Calculated properties

8H-zinc sulphide (No. 186), +2.4% equibiaxial strain in (11-20); PBEsol; volume: 19.8 Å³ per atom; vs experimental value: unstrained ZnS (8-layer polytype, P63mc): volume = 19.71 Å³/atom (diffraction)
ScIn2Se4 (R-3m); rev-vdW-DF2; volume: 27.7 Å³ per atom
orthorhombic RhCo2Ni (No. 25); MACE-MPA-0 (machine-learned potential); volume: 11.9 Å³ per atom
hexagonal SrLiP (No. 194); PBEsol; volume: 21.6 Å³ per atom
tetragonal Fe2NiB (No. 82); PET-OMat-S (machine-learned potential); volume: 9.6 Å³ per atom
triclinic Sn4PbAs2 (No. 1); HSE06; volume: 31.0 Å³ per atom
beta-tungsten, uniaxial [111] strain of +2%; r2SCAN; volume: 16.3 Å³ per atom; vs experimental value: unstrained W (Pm-3n): volume = 16.42 Å³/atom (diffraction)
Hf3Si5Ge (C2); r²SCAN+SOC; volume: 16.2 Å³ per atom
cubic Sn3Bi4 (No. 215), under 2 GPa pressure; SevenNet-0 (machine-learned potential); volume: 36.8 Å³ per atom
monoclinic Au6In5 (No. 12); SevenNet-l3i5 (machine-learned potential) (remark: doubtful: it relaxed to a cell whose proportions differ from the given one's by over 8%); volume: 22.2 Å³ per atom
TiSOCl6 (P-1); PET-OMAD-S+D3(BJ) (machine-learned potential); volume: 22.6 Å³ per atom
Pd3In (Pm-3m), -0.8% uniaxial strain along [111]; vdW-DF3-opt1; volume: 15.8 Å³ per atom